First-principles data

Crystal, Space group, System, expt., Functional, Remark, Result
Ta2Sn, No. 194, -, -, r²SCAN, -, V/N 18.9 Å3/atom
ZrTiSn2Se2, No. 99, pressure: 1 GPa, -, r²SCAN, -, V/N 21.0 Å3/atom
UAs2, No. 62, -, -, LDA, -, net spin moment 0.64 μB per atom
NdBiSbO4Cl, I4/mmm, -, -, HSE06, -, net spin moment 0.38 μB per atom
Sn3Hf3C4Ge2, No. 25, -, -, PBEsol, -, V/N 19.2 Å3/atom
CuCrTe2, No. 166, -, -, HSE06, -, net spin moment 0.75 μB per atom
CsCl-type VRu, -, -, volume = 13.37 Å³/atom (diffraction), CHGNet 0.3.0 (machine-learned potential), -, V/N 13.7 Å3/atom
Co2Cu4Al, No. 160, -, -, PET-OMat-S (machine-learned potential), -, formation enthalpy 0.00 eV atom⁻¹
NaAu2As, No. 63, -, -, HSE06, -, theoretical Eg^dir 0.968 eV
La2Al, No. 62, -, -, PET-OMat-S (machine-learned potential), -, V/N 30.8 Å3/atom
Ir4CuZnGa2, No. 123, -, -, rMS-RPBEl, -, density of states within about 0.2 eV of the Fermi energy 0.617 states/eV per atom
Sr4ZnCdO6, No. 12, pressure: 4 GPa, -, HSE06, -, theoretical Eg^dir 2.215 eV
KCuMnCl6, P312, -, -, r²SCAN, doubtful, net spin moment 0.57 μB per atom
bcc Ag, -, pressure: 10 GPa, -, LDA, -, density of states within about 0.2 eV of the Fermi energy 0.256 states/eV per atom; average vF 14.37 10⁵ m/s
La2YAlO6, No. 87, -, -, HSE06, -, theoretical band gap 4.77 eV
Zn2SiSe4, No. 227, -, -, LDA, -, longitudinal wave velocity of the polycrystalline aggregate 4.629 km/s; polycrystalline transverse sound velocity 2.181 km/s; Debye temperature from elastic constants 268.2 K
NiMoF6, No. 148, uniaxially strained by +1.2% along [0001], -, PBEsol, -, net spin moment 0.00 μB per atom
K2PtBr6, No. 128, (001) plane strained biaxially by +2.25%, -, PBEsol, -, strain component in the direction normal to (001) -2.399 %
MgZnSi2P4O16, C2/m, -, -, PBEsol, -, V/N 10.2 Å3/atom
Au3AsSe4, No. 215, -, -, PBEsol, -, density of states within about 0.2 eV of the Fermi energy 0.544 states/eV per atom; Hill shear modulus 8.94 GPa; VRH Young's modulus 25.71 GPa; C11 75.58 GPa; C12 66.68 GPa; C44 14.21 GPa
Al5Ga3P6Sb2, Cm, -, -, PET-OMAD-S (machine-learned potential), -, formation enthalpy -0.35 eV atom⁻¹
MnB2, P6/mmm, on the lattice of NbB2, "unstrained MnB2 (P6/mmm): ordered moment = 2.6 μB (for Mn, 77 K)", LDA, -, density of states within about 0.2 eV of the Fermi energy 0.636 states/eV per atom; average vF 3.049 10⁵ m/s; spin polarization near EF 17.70 %; largest on-site spin moment 2.377 μB
V2Mn, No. 164, -, -, r²SCAN, -, density of states within about 0.2 eV of the Fermi energy 0.693 states/eV per atom
Ca2Ti2As2OCl2, I4/mmm, -, -, HSEsol, -, theoretical band gap 0.00 eV